Computed values

Q: What does MACE-MPA-0 (machine-learned potential) give for MnGaGe (P4/nmm) (-0.8% uniaxial strain along [100])?
A: The volume is 14.9 Å³/atom.

Q: What does hybrid DFT (HSE06) give for Al2B (P-3m1)?
A: The volume is 12.7 Å³/atom.

Task: estimate the DFT (r2SCAN) result for GaSnO2 (R-3m).
Answer: volume 13.3 Å³/atom

Task: estimate the DFT (r2SCAN) result for WRh3Al4 (Pmmm).
Answer: volume 13.7 Å³/atom

Task: estimate the DFT-PBEsol result for RhAl3 (Cmcm).
Answer: volume 14.4 Å³/atom

Task: estimate the GFN1-xTB (tight binding) result for rock-salt GaN (Fm-3m).
Answer: volume 11.0 Å³/atom
As measured, GaN (P63mc) has a volume of 11.52 Å³/atom (diffraction).

Q: What does DFT-PBEsol give for Ca2RuZn3 (R-3m)?
A: The volume is 18.1 Å³/atom.

Q: What does optB88-vdW give for SrCa2As2 (P-3m1) (biaxially strained by -1.2% in the (0001) plane)?
A: The volume is 30.2 Å³/atom.